Simulation summary

crystal & symmetry & system & experimental value & functional & mean atomic volume [Å3/atom] \\
\hline
ScTiP2 & R-3m & at 5 GPa & - & PBEsol & 16 \\
SrMgZn$_2$ & R3m, No. 160 & - & - & SevenNet-l3i5 (machine-learned potential) & 26 \\
KHBr2 & R-3m & - & - & PBEsol & 36 \\
CdAl4O7 & C2/c & - & - & LDA & 12 \\
Cd$_{3}$PbTeSSe$_{2}$ & Cm, monoclinic & - & - & r2SCAN & 31 \\
BaCu$_2$O$_2$ & I4$_1$/amd, No. 141 & - & volume = 16.48 Å³/atom (diffraction) & HSE06 & 17 \\
ZnInF$_6$ & R$\bar{3}$, No. 148 & - & - & PBEsol & 14 \\
Ga$_2$Al$_2$PSb$_3$ & R3m, No. 160 & - & - & r2SCAN & 27 \\